Crystal; Symmetry; System; Functional; Remark; Volume per atom [Å³/atom]; lab value
BeZnGe2As4; I-4; uniaxially strained by +0.5% along [110]; HSE06 hybrid DFT; -; 21; -
ZrTi2SSe5; P3m1; -; rVV10; -; 23; -
Al3N2P; Imm2; -1.6% biaxial strain in the (001) plane; DFT-LDA; -; 13; -
CdZnS2; P-4m2; -; r2SCAN meta-GGA; -; 22; -
Zr4GeC2P; P-6m2; -; r2SCAN meta-GGA; -; 16; -
BaGaBi; P3m1; -; PET-OMAD-S (machine-learned potential); -; 33; -
B2PSb; R3m; uniaxially strained by +1.5% along [0001]; r2SCAN meta-GGA; -; 15; -
TiMoGeC3; P3m1; +1.6% biaxial strain in the (0001) plane; r2SCAN meta-GGA; -; 13; -
TlIO3; R3m; -; SCAN+rVV10; -; 18; -
SnO2; Pnma; -; r2SCAN meta-GGA; -; 12; SnO2 (P42/mnm): volume = 11.91 Å³/atom (diffraction)
CuNbF6; Fm-3m; -; DFT (PBEsol); -; 17; -
Pt2Ni2AgIrAl6; I4mm; -; PET-OMat-S (machine-learned potential); -; 14; -
Ge3C; P-4m2; -; optPBE-vdW; -; 18; -
NbVAl2; I4/mmm; -; HSE06 hybrid DFT; -; 15; -
MAX-phase Nb2GaC; -; +2.4% (11-20) biaxial strain; OFR2; -; 15; -
Be2Zn2TeSe3; Pm; -; r2SCAN+SOC; -; 21; -
Cs2SnP2; Ibam; -; MACE-MPA-0+D3(BJ) (machine-learned potential); -; 36; -
Te2Se; R3m; -; HSE06+D3(BJ); -; 28; -
ordered Fe2Sb0.5As0.5; Imma; -; DFT (PBEsol); -; 14; -
HfZrCoNi; Amm2; +2% (001) biaxial strain; r2SCAN+rVV10; -; 16; -
Zr2WTi3; R-3m; -; PET-OMat-S (machine-learned potential); -; 19; -
Zr2Sn; I4/mcm; -; AM05; -; 22; -
ZrAs2O6F2; P-3m1; pressure: 8 GPa; rVV10; -; 12; -
HfPdCuGe2; I-4m2; -; DFT (PBEsol); -; 16; -
Ti3Fe; Immm; -; DFT (PBEsol); -; 14; -
MoFe8; I4/mmm; -; r2SCAN meta-GGA; doubtful; 12; -
CdN2F2; C2/m; -; PBEsol+D3(BJ); -; 14; -
Mo3B4; Immm; -; r2SCAN meta-GGA; -; 10; -
TiNbFe; Imma; -; DFT (PBEsol); -; 15; -
Cs2ThPbS4; P2/m; -; r2SCAN meta-GGA; -; 32; -
CN6O; Pnma; -; rVV10; -; 13; volume = 13.58 Å³/atom (150 K, diffraction)
GeSe2; P4_2/mnm; -; DFT (PBEsol); -; 23; -